We ran PBEsol on α-quartz SiO2(0001) (5.5 Å film) and found that its average nearest-neighbor distance is 1.576 Å, its slab thickness d between the centres of the outermost atoms is 4.484 Å and its min. internuclear distance is 1.521 Å.

We ran PBEsol on the point defect Ta(Nb) in cubic pyrochlore Nb2Ca2O7 (1 in 8) and found that its calculated largest energy gap near the Fermi level is 1.748 eV and its calculated E_LUMO − E_HOMO is 1.748 eV. Measurements on undoped Nb2Ca2O7 (phase not stated) find a band gap of 4.3 eV (powder).

When the (110) surface of Sc4GaN5 (C2/m) (5.9 Å film) is calculated with PBE (remark: doubtful: it includes the strain energy of another functional's geometry), the surface energy per unit area is 2.5 J/m².

We ran SCAN on HfGeSi4N8 (I-4) (remark: doubtful) and found that its hole effective mass (harmonic mean over directions) is 2.391 m_0.

We ran HSE06@PBE on 3C-GaP(110) (9.6 Å film) and found that its E_vac − E_VBM is 5.8 eV. Experimentally, it has an ionisation energy of 6.01 eV ((110) face).

We ran PBEsol on TlScSe2 (R-3m) and found that its calculated lowest direct bandgap is 0.924 eV.

We ran PBEsol on the point defect Va(Li)⁰ in AgLiBaGeSe4 (I-4) (32-atom cell, from the pure elements) and found that its defect formation enthalpy ΔH_f is 2.2 eV.

We ran optB88-vdW on Bi2MnTe4 (R-3m) and found that its maximum local spin moment is 4.281 Bohr magnetons. Measurements on it find an ordered moment of 4.04 μB (for Mn, 10 K, neutron powder diffraction).

When Mg4P2Se (P4/mmm) is calculated with PBE, the density of states within about 0.4 eV of the Fermi energy is 0.393 states/eV per atom.

When the point defect Mn(Fe) (site 2 of 3) in Ni4PtFe5 (P4/mmm) (10% Mn) is calculated with PBEsol, the lattice parameter along the a axis is 2.553 Å, the unit cell dimension c is 17.56 Å, the average of the 12 shortest interatomic distances from the doping site is 2.516 Å and the relative change in volume per atom is 0.465 %.

When P substituting for S (next to 3 Mo) in TiMoS4 (P-6m2) (1 in 16) is calculated with r2SCAN+D3(BJ), the lattice parameter along the a axis is 3.259 Å, the unit cell dimension c is 11.96 Å, the average of the 3 shortest interatomic distances from the doping site is 2.412 Å and the relative change in volume per atom is -0.572 %.

We ran HSE06 on Sb substituting for Sn in rhombohedral K2Sn2O3 (R-3m) (1 in 8) and found that its calculated E_LUMO − E_HOMO is 0.000 eV and its maximum local spin moment is 0.122 Bohr magnetons.

When IrRuGeSi(110) (P4mm) (8.2 Å film) is calculated with r²SCAN, the electron work function is 5.0 eV.

When TaNaO3 (R3c) is calculated with r²SCAN, the calculated band-gap energy is 3.2 eV. As measured, TaNaO3 (phase not stated) has a band gap of 4.0 eV (powder, NiO-loaded photocatalyst).

We ran LDA on Mn substituting for Sn (site 3 of 4) in SnGe (P3m1) (1 in 16) (remark: doubtful) and found that its substitution energy E_sub is 1.6 eV.

We ran PBE on CuNiTi(110) (I4mm) (6.5 Å film) and found that its electron work function is 4.2 eV.

When diamond cubic Si (Fd-3m) is calculated with PBE, the shear modulus (VRH average) is 62.69 GPa, the modulus of elasticity (Hill average) is 152.3 GPa, the C11 is 153.2 GPa, the C12 is 56.78 GPa, the C44 is 74.76 GPa and the ν_VRH is 0.214. Experiment gives it a shear modulus of 66.5 GPa, a Young's modulus of 165 GPa (single crystal, whisker), a C11 of 166 GPa (cubic, single crystal, 298 K), a C12 of 63.93 GPa (diamond, 298 K, p-type, 410 ohm cm, ultrasound), a C44 of 79.59 GPa (diamond cubic, single crystal) and a Poisson's ratio of 0.279.

We ran PBE on ZnIr2Si2(0001) (P-3m1) (5.5 Å film) and found that its surface energy per unit area is 1.2 J/m².

When a free-standing 2D crystal of delta-GaSe (1 layer) is calculated with PBE+D3(BJ), the electron affinity χ is 3.8 eV. Experimentally, GaSe (phase not stated) has an electron affinity of 3.35 eV.

We ran PBE on ordered In0.5Ga0.5Sb0.25P0.75 (R3m) (remark: doubtful: the cell and its end members may not have kept one structure) and found that its mixing energy relative to InGaP2 and InGaSb2 in the R3m structure is 77.52 meV/atom.

We ran LDA on CrAsSe4 (P2/m) and found that its density of states within about 0.2 eV of the Fermi energy is 0.496 states/eV per atom, its spin polarization near E_F is 17.22 % and its maximum local spin moment is 2.205 Bohr magnetons.

When the point defect S(Cl) in gamma-CuCl (1 in 16) is calculated with r²SCAN, the substitution energy E_sub is 0.2 eV.

We ran SevenNet-l3i5+D3(BJ) (machine-learned potential) on In2Sc2YN5 (C2/m) and found that its lowest zone-centre optic mode frequency (negative when imaginary) is 119.4 cm-1.

When the point defect Al(Sb)⁰ in ordered In0.5Al0.5As0.5Sb0.5 (R3m) (28-atom cell, from the pure elements) is calculated with SevenNet-l3i5+D3(BJ) (machine-learned potential), the defect formation enthalpy ΔH_f is 1.8 eV.

When demicheleite-(Cl) (BiSCl) is calculated with PBE+D3, the calculated largest energy gap near the Fermi level is 1.765 eV and the calculated E_LUMO − E_HOMO is 1.765 eV. As measured, it has a band gap of 1.89 eV (SbSI type).

We ran PET-OMat-S (machine-learned potential) on SnPb4S5(11-20) (R-3m) (6.3 Å film) and found that its surface energy per unit area is 0.5 J/m².

We ran SevenNet-0+D3(BJ) (machine-learned potential) on the point defect C(N) (site 2 of 3) in Al5GaN6 (P31m) (1 in 18) and found that its substitution energy E_sub is 3.8 eV.

We ran PBEsol on PtCuAl2 (P21) and found that its volume is 14 Å^3/atom.

We ran HSE06 on a free-standing 2D crystal of Al2MgH8 (P-3m1) (1 layer) and found that its electron affinity χ is 2.7 eV.

When Fe substituting for Mo (next to 6 S) in MoSeS (P-3m1) (1 in 12) is calculated with PBE+D3(BJ), the lattice parameter along the a axis is 3.212 Å, the unit cell dimension c is 24.67 Å, the average of the 6 shortest interatomic distances from the doping site is 2.309 Å and the relative change in volume per atom is -0.503 %.

We ran vdW-DF on TaMo3S6Se2 (P3m1) and found that its density of states within about 0.4 eV of the Fermi energy is 0.179 states/eV per atom.

We ran RPBE on ordered Ge0.9Si0.1 (Cm) and found that its calculated largest energy gap near the Fermi level is 0.408 eV and its calculated E_LUMO − E_HOMO is 0.408 eV.